First-principles data

With r2SCAN, we obtain for Ba2CrOsO6 in P63mc a max. atomic moment of 2.18 Bohr magnetons, a magnetization of 0.00 T and a FM stabilisation energy against the most favourable competing order of -323 meV per magnetic atom.

Calculations on Ca1 F6 Si1 in Fm-3m, #225 with r²SCAN0 yield an enthalpy of formation of -3.9 eV per atom. As measured, Ca1 F6 Si1 (tetragonal) has a formation enthalpy of -2824 kJ/mol (298.15 K).

With r²SCAN+D4, we obtain for F5 N3 S4 in P1, #1 an enthalpy of formation of -0.6 eV per atom.

Calculations on Au1 La1 Sn1 in P6_3mc, #186 with PBEsol yield an enthalpy of formation of -0.9 eV per atom.

Calculations on B1 Li3 N2 in C2/m, #12 (face: (0 1 0)) with a learned potential, on slabs that it relaxed and DFT didn't yield a weighted surface energy ⟨γ⟩ from the Wulff construction (slabs optimised with an ML potential, not with DFT) of 0.80 J/m^2, a percentage area of the dominant form in the equilibrium habit, from slabs optimised with a machine-learned interatomic potential and not DFT of 44 %, a Wulff shape flatness (MLIP-relaxed slabs, no DFT relaxation) of 1.13, a Wulff shape elongation (MLIP-relaxed slabs, no DFT relaxation) of 1.35, an ECS sphericity from MLFF-relaxed slabs without DFT relaxation of 0.90 and a Wulff area fraction of {010} from slabs relaxed with a machine-learned potential and not with DFT of 9 %.

With HSE06, we obtain for O2 Te1 in Pca2_1, #29 a computed E_g^dir of 4.78 eV, a computed band gap including spin-orbit coupling of 4.67 eV, a ρ_calc of 5.47 g/cm^3 and an E_compound − E_competing phases of 31 meV per atom. Experimentally, O2 Te1 (P41212) has an optical gap of 3.69 eV (from a Tauc plot for an indirect gap, at room temperature, by diffuse reflectance, on a powder). Experimentally, O2 Te1 (alpha-O2 Te1 (paratellurite), P41212) has a smallest direct gap of 3.79 eV (powder, diffuse reflectance spectroscopy). Experimentally, O2 Te1 (paratellurite, P41212) has a density of 5.9 g/cm³ (single crystal, 293 K).

Calculations on As2 Ba2 Li1 Mg1 in Ibam, #72 with r2SCAN yield a ρ_calc of 4.69 g/cm^3, an E_compound − E_competing phases of 74 meV per atom, an atomisation energy per atom of 3.23 eV per atom and a Fermi-level density of states of 0.60 per eV per atom.

Calculations on Li4SiS4 in P42/nmc with PBEsol yield an enthalpy of formation of -1.2 eV per atom.

Calculations on La2Cu11Ga6 in R-3m with PBE yield a magnetic moment per atom of 0.0 μ_B/atom.

With G0W0@r²SCAN, we obtain for K2 P2 Ti1 in Ibam, #72 (start: r²SCAN) a min. E_g^dir (G0W0, r2SCAN start) of 1.50 eV and a difference between the direct and fundamental band gaps (G0W0 from r2SCAN) of 0.00 eV.

With DD-r²SCANH with spin-orbit coupling, we obtain for O6 P2 Sr1 in C2, #5 a computed E_gap of 9.8 eV. Measurements on O6 P2 Sr1 (amorphous) find an optical gap of 6.8 eV (VUV transmission edge).

Calculations on Al1 Ir1 Nb6 in Pm-3, #200 with r2SCAN yield an atomic volume of 17 Å³/atom.

With r²SCAN+U, we obtain for Mg4 Ni2 O11 U2 in I4/mmm, #139 a max. atomic moment of 1.62 Bohr magnetons, a magnetization of 0.00 T and a FM stabilisation energy against the most favourable competing order of -38.5 meV per magnetic atom.

With r2SCAN, we obtain for ScPt3B2 in P6/mmm (no spin) an enthalpy of formation of -0.5 eV per atom.

With a fit to the RPA's screening (on r²SCAN's bands), we obtain for N1 O2 in R3m, #160 an inverse screening length of 1.21 Å⁻¹.

With PBEsol, we obtain for Cs2 Sb3 Tl1 in R3m, #160 an enthalpy of formation of -0.3 eV per atom.